Calculated properties

1. cubic CeSn₃ in Pm3̄m: PBE mean atomic volume 26 Å^3/atom [expt.: volume 26.14 Å³/atom (diffraction)]
2. AuGa2 in Fm-3m: B3LYP mean atomic volume 21 Å^3/atom [expt.: volume 18.57 Å³/atom (diffraction)]
3. monoclinic AuTeI in P2₁/c: MS2 mean atomic volume 34 Å^3/atom [expt.: volume 32.36 Å³/atom (diffraction)]
4. tetragonal RhGa₃ in P4₂/mnm: revPBE+D3 mean atomic volume 17 Å^3/atom [expt.: RhGa3 (Cmc21): volume 15.56 Å³/atom (diffraction)]
5. IrO2 in P42/mnm: PBE mean atomic volume 11 Å^3/atom [expt.: volume 10.68 Å³/atom (diffraction)]
6. CrB-type ScSi in Cmcm: BLYP mean atomic volume 19 Å^3/atom
7. antifluorite Be2B in Fm-3m: optB88-vdW mean atomic volume 8 Å^3/atom [expt.: volume 8.49 Å³/atom (diffraction)]
8. rhombohedral Ca₂N in R3̄m: vdW-DF3-opt2 mean atomic volume 23 Å^3/atom [expt.: volume 24.02 Å³/atom (298 K, diffraction)]
9. magnesite (MgCO₃) in R3̄c: RPBE mean atomic volume 10 Å^3/atom [expt.: volume 9.32 Å³/atom (diffraction)]
10. Cs2NaBiCl6 in Fm-3m: r2SCAN+D4 mean atomic volume 32 Å^3/atom [expt.: volume 31.87 Å³/atom (298 K, diffraction)]
11. zircon-type NdVO₄: r2SCAN+D3 mean atomic volume 14 Å^3/atom [expt.: volume 14.39 Å³/atom (diffraction)]
12. CdI2-type TiCl₂: PBE+D3 mean atomic volume 19 Å^3/atom